Calculated properties

## NaInTeSe (I212121)
HSEsol results
E_form: -0.8 eV per atom

## TiReP (Ima2)
DFT (r2SCAN) results
atomic volume: 14 A^3/atom

## LiTiFeH6 (F-43m)
hybrid DFT (HSE06) results
calculated minimum direct energy gap: 1.75 eV

## Cu6W4S11 (P3m1)
HSEsol results
calculated minimum direct energy gap: 2.47 eV
bandgap calculated with spin–orbit coupling (SOC): 2.19 eV
density: 5.01 g/cc
energy above the lowest-energy combination of other phases: 99 meV per atom

## ScAsTe (P4/nmm)
DFT (PBE) results
density: 6.11 g/cc
energy above the lowest-energy combination of other phases: 18 meV per atom
cohesive energy: 4.14 eV per atom
DOS(EF): 0.34 per eV per atom

## GdHfTa3C5 (R3m)
DFT (r2SCAN) results
total magnetic moment per atom: 0.0 μB per atom

## NbICl3 (Imm2)
r2SCAN+rVV10 results
E_form: -1.3 eV per atom

## Mg4CdS5 (I-4m2)
r2SCANh results
calculated VBM–CBM gap: 3.9 eV

## LiRuWO6 (R3)
DFT (r2SCAN) results
total magnetic moment per atom: 0.0 μB per atom

## Ni8B4H3 (P-42m)
DFT (r2SCAN) results
E_form: -0.1 eV per atom

## Cu2SnS3 (Cc)
DFT (PBE) results
E_form: -0.3 eV per atom
experiment: formation enthalpy -0.4557 eV/atom (powder, measured enthalpy of 2CuS + SnS reaction)

## α-SrUO4
DFT (r2SCAN) results
density: 7.86 g/cc
cohesive energy: 6.55 eV per atom

## PrPt6B2 (P6/mmm)
DFT (r2SCAN) results
atomic volume: 16 A^3/atom

## CrIr2O6 (P42/mnm)
r2SCAN+U results
density: 9.49 g/cc
DOS(EF): 0.236 per eV per atom

## CeMgF6 (R-3)
r2SCAN+U, harmonic results
lowest q = 0 optical phonon wavenumber at the r2SCAN+U level (negative for an unstable mode): 91 cm^-1
highest Γ-point phonon frequency without LO-TO splitting (r2SCAN+U): 571 cm^-1
lowest vibrational frequency among modes that double the unit cell (r2SCAN with Hubbard U, negative for an unstable mode): 45 cm^-1
wavenumber of the largest imaginary mode at the r²SCAN+U level (written as negative, 0 if absent): 0 cm^-1
maximum phonon frequency (r2SCAN+U): 595 cm^-1
r²SCAN+U mean phonon frequency ⟨ω⟩: 255 cm^-1

## Li2TcBr6 (R-3)
r2SCAN+rVV10 results
calculated minimum direct energy gap: 1.86 eV

## TaPtB (Cmcm)
DFT (PBE) results
total magnetic moment per atom: 0.0 μB per atom

## TlSnF3 (R-3)
hybrid DFT (HSE06) results
calculated VBM–CBM gap: 3.6 eV

## LuRhH3 (P4/nmm)
DFT (r2SCAN) results
calculated VBM–CBM gap: 0.0 eV

## NiGaSi (I4/mmm)
DFT (r2SCAN) results
calculated VBM–CBM gap: 0.0 eV

## BaTiSe3 (Pnma)
DFT (r2SCAN) results
density: 5.38 g/cc
cohesive energy: 4.59 eV per atom

## BeAl2C2 (P-3m1)
DFT (r2SCAN) results
total magnetic moment per atom: 0.0 μB per atom

## Cs5Zr2Br2F11 (I4/mmm)
hybrid DFT (HSE06) results
calculated VBM–CBM gap: 5.4 eV

## Tl2SiCl6 (Fm-3m)
r2SCAN, on the structure from r2SCAN, of the electrons alone, at long wavelengths results
n (r²SCAN): 1.897
Δn (r2SCAN): 0.000

## Na3AlAs2 (Ibam)
r2SCANh results
calculated minimum direct energy gap: 2.04 eV
density: 2.83 g/cc
energy above the lowest-energy combination of other phases: -43 meV per atom
experiment: density 2.8 g/cm³ (orthorhombic, calculated from lattice parameters, X-ray)

## Dy2CuO4 (I4/mmm)
DFT (r2SCAN) results
E_form: -3.0 eV per atom

## Pd2BrCl3 (P1)
r2SCAN+rVV10 results
density: 4.60 g/cc
energy above the lowest-energy combination of other phases: 30 meV per atom
cohesive energy: 2.99 eV per atom

## BaPbHgF6 (Imm2)
DD-r2SCANH with spin-orbit coupling results
calculated VBM–CBM gap: 6.1 eV

## Cs2HgCl4 (P21/m)
hybrid DFT (HSE06) results
calculated minimum direct energy gap: 4.12 eV

## InAlSe3 (Cc)
DFT (r2SCAN) results
density: 4.59 g/cc
energy above the lowest-energy combination of other phases: 16 meV per atom
cohesive energy: 3.56 eV per atom

## LiBaAcTe3 (Cmcm)
DFT (PBE) results
E_form: -1.5 eV per atom

## BaZr(BO3)2 (P-31c)
DFT (r2SCAN) results
calculated minimum direct energy gap: 4.83 eV